Compound & Symmetry & Theory & Remark & Mean atomic volume [Å³ per atom] & experimental value \\
\hline
CuAu-ordered CuInS2 & P-4m2 & optPBE-vdW & - & 22.2 & CuInS2 (I-42d): volume 21.04 Å³/atom (diffraction) \\
hexagonal Mg$_{6}$RhBi$_{2}$ & P$\bar{6}$2m & PBEsol & - & 22.4 & - \\
tetragonal Hf$_{3}$ZrPd$_{2}$ & P4mm & PBEsol & - & 19.0 & - \\
monoclinic Mg$_{3}$CdHf$_{4}$Pt$_{6}$ & Pm & PBEsol & doubtful: it relaxed to a cell whose proportions differ from the given one's by over 8% & 18.4 & - \\
Sr4CdInSi2 & Pmm2 & PET-OMAD-S (machine-learned potential) & - & 30.6 & - \\
trigonal CuPdAu$_{7}$ & P312 & rMS-RPBEl & - & 16.3 & - \\
monoclinic Ti$_{4}$CN$_{3}$ & P2/c & MACE-MPA-0 (machine-learned potential) & - & 9.6 & - \\
orthorhombic CdZn$_{4}$S$_{5}$ & Imm2 & r2SCAN+D3(BJ) & - & 20.3 & - \\